DFT results

Formula; Space group; System; Functional; Remark; Result; observed
Ca2LaCP; No. 99; P = 6 GPa; r²SCAN; -; volume 22 Å3/atom; -
FePb2TaO6; Fm-3m; -3% uniaxial strain along [001]; PBE; not the ground state; "highest spin moment of any atom 3.990 μ_B; strain energy 6.617 meV atom⁻¹; uniaxial stress (tension positive) -5.406 GPa"; unstrained FePb2TaO6 (alloy, R3m): ordered moment 3.08 μB (for Fe, 10 K, neutron powder diffraction)
KCuH2O2; C2; -; PBE+D3(BJ); -; "volumetric mass density 2.677 g/cc; avg. NN distance rNN 1.399 angstrom; a 7.302 angstrom; c-axis lattice parameter 3.966 angstrom; angle β between the conventional lattice vectors a and c 107.1 deg; average Cu-site bond length (2 nearest neighbors) 1.828 angstrom"; -
HfFe6Si6; P6/mmm; -; r²SCAN; "not the ground state; doubtful: it includes the strain energy of another functional's geometry"; E_form -0.4 eV/atom; -
Au2CuIn3Sn6; No. 156; -; PBE+D3; -; density of states N(E) averaged over approximately EF ± 0.4 eV 0.445 states/eV per atom; -
ordered Cs0.5K0.5; No. 221; (001) biaxial strain, ε = -2%; PET-OMat-S (machine-learned potential); -; volume 93 Å3/atom; -
C11b TaNi2; -; P = 10 GPa; PBEsol; -; relative volume change -3.822 %; -
Na3AlGeSe; Ima2; -; PBEsol; -; average electron effective mass 0.12 m_0; -
Na3HfF8; No. 63; (010) biaxial strain, ε = -4.5%; PBE; -; strain along the (010) plane normal 1.465 %; -
MnVSi2; No. 4; ε_[010] = -3.6%, uniaxial; PBEsol; -; calculated VBM–CBM gap 0.0 eV; -
PbHf2SiO8; P3m1; -; HSE06@PBE; -; calculated minimum direct band gap 3.099 eV; -
BiTe; No. 194; relaxed from the NiAs structure type; PBE+D3(BJ); -; E_form 0.0 eV/atom; BiTe (P-3m1): formation enthalpy -34 kJ/mol (298 K, EMF of concentration cells)
RuWO5; No. 107; -; LDA; -; net spin moment 0.0 Bohr magnetons per atom; -
Ba2NbPbO6; No. 123; P = 2.5 GPa; PBEsol; -; volume 15 Å3/atom; -
ordered In0.25Ga0.75Te; No. 156; -; PBE+rVV10L; doubtful: the gap is so narrow that the bands may be inverted; average electron effective mass 0.06 m_0; -
ordered Ge0.25Si0.75; No. 12; -; PBE; -; "minimum distance from Ge to its nearest neighbors 2.411 angstrom; longest Ge–neighbour distance in the first coordination sphere 2.450 angstrom"; -